DFT results

Within r²SCAN, Mg$_{3}$Ni$_{2}$Fe$_{7}$O$_{15}$F (R3m) is found to have a mean atomic volume of 10.7 Å^3/atom. Within r²SCAN, Pd$_{2}$AuGaO$_{5}$ (C2/m) is found to have a mean atomic volume of 11.7 Å^3/atom. weberite Ca$_{2}$Sb$_{2}$O$_{7}$ was studied in r²SCAN, where its mean atomic volume equals 12.7 Å^3/atom. In the lab, Ca2Sb2O7 (Fd-3m) shows a volume of 12.27 Å³/atom (diffraction). ThSiO4 (I41/amd) was studied in r²SCAN, where its mean atomic volume equals 13.5 Å^3/atom. As measured, ThSiO4 (I41/amd) has a volume of 13.45 Å³/atom (diffraction). Within r²SCAN, Ba5CAs2 (I41/a) is found to have a mean atomic volume of 47.0 Å^3/atom. Within r2SCAN+rVV10, FeAlSb (P4/nmm) is found to have a mean atomic volume of 18.0 Å^3/atom. TiMn$_{3}$Al$_{2}$Ge$_{2}$ (P$\bar{4}$m2) was studied in r²SCAN, where its mean atomic volume equals 14.5 Å^3/atom. Within r²SCAN, Ni$_{3}$Pd$_{13}$Te$_{2}$ (C2/m) is found to have a mean atomic volume of 15.2 Å^3/atom. Gd2VO5 (Pnma) was studied in r2SCAN+U, where its mean atomic volume equals 13.8 Å^3/atom. YCu$_{3}$O$_{6}$ (C2/m) was studied in r²SCAN, where its mean atomic volume equals 11.5 Å^3/atom. YHfGe2N5 (P-1) was studied in r²SCAN, where its mean atomic volume equals 12.9 Å^3/atom. Rb$_{3}$SbTe$_{3}$Se (R3m) was studied in r2SCAN+rVV10, where its mean atomic volume equals 40.0 Å^3/atom.